Computed values

Within LDA, Mg substituting for Ag in AgGaTe2 in P-4m2 (1 in 8) (remark: doubtful: it includes the strain energy of another functional's geometry) is found to have a substitutional energy of -1.1 eV. BaCoGa₄ in Pmma was studied in r2SCAN, where its lattice constant a equals 7.745 Å, its unit cell dimension b equals 3.999 Å and its c equals 7.777 Å. AgIn₂Nb in P4/mmm was studied in PBEsol, where its density of states within about 0.4 eV of the Fermi energy equals 0.399 states/eV per atom. Within r2SCAN, Cu₂Ga₄NiSr in R3̄m is found to have a density of states within about 0.4 eV of the Fermi energy of 0.339 states/eV per atom. Within r2SCAN, Pb6S5 in C2/m is found to have an incompressibility of 46 GPa. B₄CrMo₃ in Cm was studied in PBEsol, where its density of states within about 0.4 eV of the Fermi energy equals 0.517 states/eV per atom and its E_mix (ref. CrB and MoB, both Cmcm) equals 30.24 meV per atom. A neutral arsenic vacancy (VAs) (site 5 of 5) in Al₃As₅Ga₃P in Pm (24-atom cell) was studied in r2SCAN, where its computed largest Eg near the Fermi energy equals 0.247 eV and its computed energy separation between the highest filled and lowest empty states equals 0.000 eV. Within r2SCAN, PtIn2 in Fm-3m is found to have a lattice constant a of 6.404 Å. In the lab, PtIn2 (Fm-3m) shows a = 6.37 Å (polycrystal, Guinier powder XRD).